Crystal, Symmetry, Functional, Result, measured
LaCo2SiP, I4mm, r²SCAN, La 5d contribution to N(E_F) in states per eV per La atom 0.55; La 4f contribution to N(E_F) in states per eV per La atom 0.079; Co 3d contribution to N(E_F) in states per eV per Co atom 0.59; Si 3p contribution to N(E_F) in states per eV per Si atom 0.25; P 3p contribution to N(E_F) in states per eV per P atom 0.16, -
Ba2SrZn2Ge2, R-3m, r2SCAN+rVV10, mean Bader atomic volume of barium 45.2 Å^3; mean Bader atomic volume of strontium 20.1 Å^3; mean Bader atomic volume of zinc 21.4 Å^3; mean Bader atomic volume of germanium 31.5 Å^3, -
La-Y-Cu compound LaYCu3, Cmcm, r²SCAN, Re(ε) at 633 nm -11; absorptive part ε_2 of the complex permittivity for 633 nm light 9.5, -
calcium silver scandium fluoride (CaAgScF6), P42nm, r²SCAN, electric field gradient V_zz at Sc 1.51 ×10²¹ V/m²; scandium electric field gradient (EFG) asymmetry parameter 0.35; Sc quadrupolar coupling constant C_Q (absolute value) 8.02 MHz; max. NQR freq. (Sc) 1.70 MHz, -
scandium nickel iridium germanide (Sc2Ni3IrGe4), P-4m2, r²SCAN, electronic density of states N(E_F) with SO coupling 0.42 per eV per atom, -
potassium palladium chloride (K3PdCl5), P4/mbm, r2SCAN+rVV10, electron effective mass 5.70 m_e, -
orthorhombic KSCN, -, r²SCAN, mean atomic volume 21 Å³/atom, volume 20.93 Å³/atom (diffraction)
Co-Pt-Zn compound CoPt6Zn, P4/mmm, r²SCAN, Co 3d contribution to N(E_F) in states per eV per Co atom 0.47; Pt 5d contribution to N(E_F) in states per eV per Pt atom 0.80; Zn 3d contribution to N(E_F) in states per eV per Zn atom 0.008, -
BaPdAu11, C2/m, r²SCAN, Pd quadrupolar coupling constant C_Q (absolute value) 91.9 MHz; max. NQR freq. (Pd) 26.2 MHz, -
chromium technetium fluoride (CrTcF6), C2/m, r2SCAN+U, E_form -2.6 eV/atom, -
zirconium arsenide (ZrAs2), P4/nmm, r²SCAN, CIE L* 79; a* value -1; b* value 3; CIELAB chroma 3, -
La-Ir-Sn compound La4IrSn2, C2/m, r²SCAN, electric field gradient V_zz at Sn 20.3 ×10²¹ V/m²; tin electric field gradient (EFG) asymmetry parameter 0.12, -
K2PaI2Br4, C2/m, r2SCAN+rVV10 shifted to the HSE06 gap, direct absorption onset at α = 1 μm⁻¹ 4.45 eV; computed onset energy in excess of the band gap E_g 1.20 eV; direct absorption onset at α = 10 μm⁻¹ 5.47 eV; absorption coefficient at 589 nm from direct transitions 0.00 per μm; theoretical maximum power conversion efficiency of a 0.5 μm thick solar cell from direct absorption 0.1 %, -
CrV(P2O7)2, P1, r2SCAN+U, computed VBM–CBM gap 0.5 eV, -
Ba2Mn(HPO4)2(H2PO4)2, P21/c, r2SCAN+U, occupation n_5p per Ba atom 6.0; Ba 5p-band center vs. VBM (occupied states) -11.37 eV; occupation n_3d per Mn atom 5.1; Mn 3d-band center vs. VBM (occupied states) -1.72 eV; occupation n_1s per H atom 0.4; H 1s-band center vs. VBM (occupied states) -8.88 eV, -
GdHBr2, P63/mmc, HSE06, computed VBM–CBM gap 4.6 eV, -